La₂MnO₄ [I4/mmm] by DFT-r2SCAN (remark: not the ground state; without LO-TO splitting) → ω_max(Γ) 464 cm-1
F₃Li₃MoS₃ [R3] by BEEF-vdW → hole effective mass m_h* harmonically averaged over directions 0.457 m_0
CuNi₂Y₂ [Immm] by PBEsol+SOC → electronic density of states near the Fermi level (within about 0.2 eV) 0.604 states/eV per atom
Ca₃CdO₄ [Pm3̄m] by vdW-DF → formation energy -2.82 eV per atom
BiCoTe [Pmn2₁] by DFT-r2SCAN → a-axis lattice constant 3.912 angstrom, unit-cell parameter b 5.382 angstrom, c-axis lattice parameter 6.350 angstrom, density 9.826 g/cm^3, mean nearest-neighbour (NN) spacing 2.566 angstrom
IBr3 [P-1], at 2 GPa by r2SCAN+D3(BJ) → theoretical smallest valence-to-conduction band gap at the same k-point 1.095 eV
GaPd₂Sc [P4/mmm] by rev-vdW-DF2 → average volume per atom 16.3 Å3/atom; vs expt.: GaPd2Sc (Fm-3m): volume = 15.97 Å³/atom (diffraction)
FH₂MgRb [P4/mmm] by DFT-HSE06 → average volume per atom 13.8 Å3/atom
Ba₃N₂OZn [P4/mmm] by DFT (LDA) → formation energy -1.47 eV per atom
HfIn₄V₂ [I4/mmm] by DFT-r2SCAN → electronic density of states near the Fermi level (within about 0.4 eV) 0.600 states/eV per atom
SSc₄ [R3̄m], at 0.5 gigapascals by DFT-r2SCAN → average volume per atom 22.7 Å3/atom
AcK₂ScSe₄ [P2/m] by DFT-HSE06 → theoretical smallest valence-to-conduction band gap at the same k-point 2.659 eV
Ga₂S₄Sb [I4/m], (001) plane strained biaxially by +2.4% by MACE-MPA-0 (machine-learned potential) → elastic strain energy 2.413 meV/atom, avg. in-plane stress (+ = tension) 0.580 GPa
In₂La₅N₂Ti [I4/mmm] by DFT-HSE06 → average volume per atom 24.8 Å3/atom
O₉Sr₃W₂ [R3̄m], in the Ba₃W₂O₉ lattice by DD-RSH-CAM → theoretical smallest valence-to-conduction band gap at the same k-point 5.228 eV
Ca₄GeS₅ [I4] by DFT-PBEsol → minimum optical phonon frequency ω_min at the Γ point (imaginary modes negative) 80.30 cm-1, average high-frequency dielectric constant 6.600, mean phonon thermal conductivity κ_ph at a temperature of 300 K 3.796 W m⁻¹ K⁻¹, κ_L (⊥ c, 300 K) 3.797 W m⁻¹ K⁻¹, direction-averaged lattice contribution to the thermal conductivity at 300 K with every element isotopically pure 3.829 W m⁻¹ K⁻¹, orientationally averaged refractive index in the long-wavelength limit 2.569